Calculated properties

At the r2SCAN meta-GGA level, PaRu$_{2}$P$_{2}$ in P$\bar{3}$m1, no. 164 shows a volume of 17.1 Å³/atom.
At the r²SCAN+rVV10 level, NaPb2SbS4 in Cm shows a volume of 25.8 Å³/atom.
At the DFT (PBEsol) level, PtZnGe in R$\bar{3}$m, no. 166 shows an energy of formation of -0.40 eV/atom.
At the r2SCAN meta-GGA level, LiV$_{3}$N$_{4}$ in Cmmm, no. 65 shows a shear modulus of 185.5 GPa and a Young's modulus of 442 GPa.
At the r²SCAN, from the optical spectrum level, BaBiPo$_{2}$Te in P2$_{1}$/m, no. 11 (wavelength: 633, thickness: 10) shows a plasma energy of the free electrons of 5.11 eV.
According to r²SCAN+rVV10, TlBiSeF$_{2}$ in P3m1, no. 156 has a volume of 22.7 Å³/atom.
According to Boltzmann equation in PET-MAD, on a structure that the potential relaxed and DFT didn't, La$_{2}$O$_{2}$Te in I4/mmm, no. 139 (temperature: 300) has a share of the lattice thermal conductivity that is tunnelling between modes at 300 K by the Boltzmann equation in a learned potential of 1 %, a share of the heat-carrying phonons' scattering that is by four-phonon collisions at 300 K by the Boltzmann equation in a learned potential of 11 % and a free path beyond which half of the heat is carried at 300 K by the Boltzmann equation in a learned potential of 33.9 nm.
According to derived from a calculation of effective masses (r²SCAN on HSE06+D3's structure, without spin-orbit coupling), NbSe$_{2}$Br$_{2}$ in C2/m, no. 12 has a limited density-of-states mass of the electrons in r2SCAN of 2.81 mₑ.
According to a calculation of effective masses (r²SCAN on HSE06's structure, without spin-orbit coupling), Rb$_{2}$Sn$_{2}$O$_{3}$ in R$\bar{3}$m, no. 166 has a hole mass in the lightest direction of 0.25 mₑ, a hole mass in the heaviest direction of 0.37 mₑ, a holes' distance to the next band at their edge of 2.34 eV, an electrons' least distance to the next band, among the states near their edge of 0.00 eV, a holes' least distance to the next band, among the states near their edge of 2.24 eV and a distance from the electrons' edge to the other spin's of 0.00 eV.
At the HSE06 hybrid DFT level, LiRaCl$_{3}$ in P4/mbm, no. 127 shows a volume of 24.6 Å³/atom.
According to r2SCAN meta-GGA, NaZnP in P4/nmm, no. 129 (remark: without LO-TO splitting) has a top optical phonon of 300 cm-1.
According to r2SCAN meta-GGA, TiNbB$_{4}$ in P6/mmm, no. 191 has an energy of formation of -0.96 eV/atom.
At the r2SCAN meta-GGA level, C15 NaPt2 in Fd-3m shows a volume of 17.6 Å³/atom. Experiment gives NaPt2 (Fd-3m) a volume of 17.45 Å³/atom (diffraction).
At the r2SCAN meta-GGA level, SnCN2 in Pna21 shows an energy of formation of 0.12 eV/atom.
At the DFT (PBEsol) level, La$_{3}$Si$_{3}$F$_{2}$ in Cmcm, no. 63 shows a largest atomic moment of 0.12 μB, a magnetisation of 0.03 T, a size of the spin polarisation at Fermi level of 4 % and a lead of parallel spins over the best other order of 5 meV per magnetic atom.
At the r2SCAN meta-GGA level, Ti$_{2}$Os in I4/mmm, no. 139 shows a density of 10.33 g/cm³, an energy above competing phases of 44 meV/atom, a cohesive energy of 6.36 eV/atom and a states at Fermi level of 1.04 per eV per atom.